Calculated properties

orthorhombic Hf₂TaNbC₄ in #65
functional: PET-OMat-S (machine-learned potential)
min. optical phonon freq. at Γ (imag. as negative): 103.3 cm^-1

rhombohedral Zn₂HfSnO₆ in #146
functional: PBEsol
⟨ε_∞⟩: 4.823
n_avg (long-wavelength limit, mean over directions): 2.196
birefringence n_∥ − n_⊥ relative to the optic axis: -0.121

Ba2SrGa2 in P-3m1
functional: MACE-MPA-0 (machine-learned potential)
average volume per atom: 39 Å³/atom

tetragonal MoPt₃ in #123
functional: PET-OMAD-S (machine-learned potential)
average volume per atom: 15 Å³/atom

Ca2V2O7 in C2/m
functional: r2SCAN
volumetric mass density: 2.996 g cm⁻³
average nearest-neighbour interatomic distance: 1.820 angstrom
lattice parameter a: 7.234 angstrom
lattice parameter c: 4.965 angstrom
β (conventional cell): 102.2 deg
average distance from the Ca site to its 6 nearest neighbors: 2.365 angstrom

orthorhombic Cs₂Pd₂PtSe₄ in #69, +1.5% biaxial strain parallel to (010)
functional: r2SCAN
min. optical phonon freq. at Γ (imag. as negative): 42.44 cm^-1
⟨ε_∞⟩: 6.318
n_avg (long-wavelength limit, mean over directions): 2.514

rhombohedral NaSbTe₂ in #166
functional: r2SCAN
remark: without LO-TO splitting
highest optical phonon frequency at Γ: 164 cm^-1

rhombohedral SrGa₂H₆ in #160
functional: HSE06+D3(BJ)
theoretical smallest valence-to-conduction band gap at the same k-point: 3.050 eV

Hf2ZrNbN4 in Pmmm
functional: MACE-MPA-0 (machine-learned potential)
ΔH_f: -1.6 eV per atom

tetragonal ordered Sn₀.₁₂₅Si₀.₈₇₅ in #121, P = 2 GPa
functional: r2SCAN
remark: without LO-TO splitting
highest optical phonon frequency at Γ: 519 cm^-1

tetragonal ScAl₄Sb₅ in #82
functional: PBEsol
min. optical phonon freq. at Γ (imag. as negative): 57.48 cm^-1
⟨ε_∞⟩: 11.90
n_avg (long-wavelength limit, mean over directions): 3.449

tetragonal MgP₂ in #98
functional: SCAN
average volume per atom: 21 Å³/atom

rhombohedral BeCd₂Zn₅Te₈ in #160
functional: MACE-MPA-0 (machine-learned potential)
min. optical phonon freq. at Γ (imag. as negative): 16.65 cm^-1

tetragonal TiHfAu in #129
functional: HISS+SOC
average volume per atom: 19 Å³/atom

trigonal B₆P₂AsSb₃ in #156, -2.4% biaxial strain parallel to (101̄0)
functional: r2SCAN
remark: without LO-TO splitting
highest optical phonon frequency at Γ: 795 cm^-1

rhombohedral Al₇P₃As₄ in #160
functional: r2SCAN
min. optical phonon freq. at Γ (imag. as negative): 46.98 cm^-1
isotropic average of the lattice thermal conductivity tensor at 300 K: 51.24 W/(m K)
lattice contribution to the thermal conductivity normal to the c axis at 300 K: 61.86 W/(m K)
κ_L,c(300 K): 30.00 W/(m K)
average κ_L at 300 K (isotopically pure): 51.24 W/(m K)

Pt2NiGa in P4/mmm
functional: HSE06
theoretical bandgap energy: 0.0 eV

trigonal AcScWO₆ in #149
functional: SevenNet-0+D3(BJ) (machine-learned potential)
remark: without LO-TO splitting
highest optical phonon frequency at Γ: 711 cm^-1

AlAsO4 in P3121
functional: PBEsol
theoretical smallest valence-to-conduction band gap at the same k-point: 4.173 eV

cubic Zr₃Ag in #223
functional: r2SCAN-L
theoretical bandgap energy: 0.0 eV

rhombohedral Sc₂GaP in #166
functional: PET-MAD-S 1.6 (machine-learned potential)
elastic stiffness coefficient c44: 51.26 GPa
Hill-averaged Poisson ratio: 0.261
longitudinal wave velocity of the polycrystalline aggregate: 5.531 km s⁻¹
speed of sound (shear waves, polycrystal): 3.146 km s⁻¹
Debye temperature from elastic constants: 381.1 K

hexagonal KBrCl₂ in #194
functional: rSCAN
theoretical bandgap energy: 2.6 eV

tetragonal YNiZnSi₂ in #119
functional: LDA
mean density of states in a window of roughly ±0.2 eV centred on E_F: 0.234 states/eV per atom

orthorhombic InGaO₃ in #36
functional: rVV10
average volume per atom: 13 Å³/atom
expt.: InGaO3 (P63/mmc): volume 11.42 Å³/atom (diffraction)